Calculated properties

crystal  symmetry  case  functional  remark  result  experimental value
TaNbSe2S2I4  -  sheet, +1.5% uniaxial strain in its plane, at right angles to a shortest lattice vector  DFT (PBEsol)  -  E_strained − E_unstrained 1.005 meV atom⁻¹; uniaxial membrane stress (negative in compression) 0.597 N/m  -
monoclinic GaAl₄P₅  Cm, no. 8  +1% (001) biaxial strain  GFN1-xTB (tight binding)  -  E_strained − E_unstrained 1.551 meV atom⁻¹; mean in-plane stress σ_∥ (positive = tensile) 1.157 GPa  -
Ge2BiSb3Se8  C222  -  MACE-MPA-0 (machine-learned potential)  -  lowest zone-center optical phonon frequency (negative if imaginary) -108.1 cm^-1  -
tetragonal MgZnO₂  P4/nmm, no. 129  -  DFT (PBE)  -  E_f -2.01 eV atom⁻¹  -
tetragonal hafnium germanate  I4₁/a, no. 88  under uniaxial strain of +2.25% in the [110] direction, other dimensions fixed  DFT (PBE)  -  average distance from each atom to its closest neighbor 1.863 Å; minimum first-shell distance around Hf 2.145 Å; d_max from Hf to its first coordination shell 2.298 Å  -
monoclinic ZrGe₂SiO₈  C2, no. 5  -3% (001) biaxial strain  HSE06@PBE  -  calculated lowest direct bandgap 6.312 eV  -
monoclinic Sn₃Ge₈Si₃  Cm, no. 8  under uniaxial strain of +2.25% in the [001] direction, other dimensions fixed  DFT (PBE)  -  average distance from each atom to its closest neighbor 2.512 Å; minimum first-shell distance around Sn 2.605 Å; d_max from Sn to its first coordination shell 2.830 Å  -
hexagonal Zr₅CuPb₃  P6₃/mcm, no. 193  +1% (0001) biaxial strain  DFT (PBE)  -  calculated energy band gap 0.00 eV  -
tetragonal SnGeSi₆  P4̄2m, no. 111  -  DFT (r2SCAN)  -  cell volume per atom 22.1 Å³ per atom  -
hexagonal TaNbCN  P6̄, no. 174  -  vdW-DF2  doubtful: it includes the strain energy of another functional's geometry  E_f -0.76 eV atom⁻¹  -
tetragonal KTl₂AsO₄  I4̄2m, no. 121  -  DFT (PBEsol)  doubtful  low-frequency dielectric constant 19.9  -
LaLuS3  C2/m  -  DFT (r2SCAN)  -  E_f -2.30 eV atom⁻¹  -
monoclinic Pd₂TeSe₃  P2₁, no. 4  +2.4% (010) biaxial strain  DFT (PBEsol)  -  d_max from Se to its first coordination shell 2.711 Å; relative change in the (010) interplanar spacing -2.379 %  -
BaZrNi10  P6/mmm  +2% biaxial strain in the (0001) plane, other dimensions held  DFT (PBE)  -  DOS within ~0.4 eV of E_F 1.230 states/eV per atom; spin polarization P close to the Fermi level -38.58 %; largest on-site spin moment 0.430 Bohr magnetons; E_strained − E_unstrained 9.296 meV atom⁻¹; mean in-plane stress σ_∥ (positive = tensile) 5.642 GPa  -
monoclinic TaWMoP₃  Cm, no. 8  -  DFT (LDA)  -  DOS within ~0.2 eV of E_F 0.504 states/eV per atom  -
orthorhombic In₂GaSb₂Bi  Imm2, no. 44  uniaxially strained by -4.5% along [001]  DFT (PBEsol)  -  uniaxial stress (tension positive) -1.431 GPa  -
hexagonal NbCrAlC  P6̄m2, no. 187  +2.4% (112̄0) biaxial strain  MS2  -  DOS within ~0.2 eV of E_F 0.597 states/eV per atom  -
matlockite-type SrFCl  P4/nmm  -2.4% biaxial strain in the (001) plane  DFT (r2SCAN)  -  CBM effective mass 0.53 m₀  -
Al2AsP  R3m  -  DFT (PBEsol)  -  C13 42.40 GPa; C33 152.7 GPa; C44 37.25 GPa  -
tetragonal Al₃Sb₂As  I4̄m2, no. 119  -  DFT (PBE)  doubtful  average ε_∞ 12.01  -
wurtzite AlSb  P63mc  -1% biaxial strain in the (11-20) plane  DFT (PBEsol)  -  cell volume per atom 28.9 Å³ per atom  unstrained AlSb (F-43m): volume 28.86 Å³/atom (diffraction)
CsCl-type LaZn  Pm3̄m, no. 221  -  SevenNet-0 (machine-learned potential)  -  G_VRH 13.51 GPa; Young's modulus (Voigt–Reuss–Hill average) 37.19 GPa; C11 64.75 GPa; C12 43.03 GPa; C44 15.62 GPa; Hill-averaged Poisson ratio 0.377  -
cubic Li₆ZnCl₈  Fm3̄m, no. 225  -  DFT (PBEsol)  -  crystallographic density D_x 2.464 g/cm^3; average distance from each atom to its closest neighbor 2.499 Å; lattice parameter a 10.17 Å; ⟨d⟩ from the Zn site to its 6 NNs 2.447 Å  -
trigonal magnesium germanium nitride  P3m1, no. 156  uniaxially strained by +1.5% along [0001]  DFT (r2SCAN)  without LO-TO splitting  ω_max(Γ) 826 cm^-1  -
monoclinic Si₃C₂Ge  Cm, no. 8  -  AM05  -  DOS within ~0.4 eV of E_F 0.137 states/eV per atom  -
3C-silicon carbide  F4̄3m, no. 216  -  DFT (PBEsol)  without LO-TO splitting  ω_max(Γ) 803 cm^-1  highest zone-centre phonon 797.5 cm⁻¹ (3C (zinc blende), 292 K, FTIR reflectance)
trigonal praseodymium(III) oxide  P3̄m1, no. 164  uniaxially strained by -0.5% along [0001]  DFT (PBEsol)  -  net magnetization 0.80 Bohr magnetons per atom  -
tetragonal potassium tetrafluoroaluminate  I4̄m2, no. 119  sheared by +1.5% between the [100] and [001] axes  r2SCAN+D4  -  calculated energy band gap 7.24 eV  -
monoclinic ZrV₃Si₈  Cm, no. 8  -  DFT (r2SCAN)  doubtful: it includes the strain energy of another functional's geometry  E_f -0.30 eV atom⁻¹  -
trigonal Ta₄WVC₆  P3m1, no. 156  -  PET-OMAD-S (machine-learned potential)  -  C44 208.8 GPa  -
NiAs-type nickel(II) telluride  -  -  PET-OMat-S (machine-learned potential)  without LO-TO splitting  ω_max(Γ) 192 cm^-1  -
rhombohedral BaTiO3  R3m  +2% uniaxial strain along [0001], other dimensions held  hybrid DFT (HSE06)  -  calculated energy band gap 4.13 eV  BaTiO3 (P4mm): band gap 3.3 eV (n-type)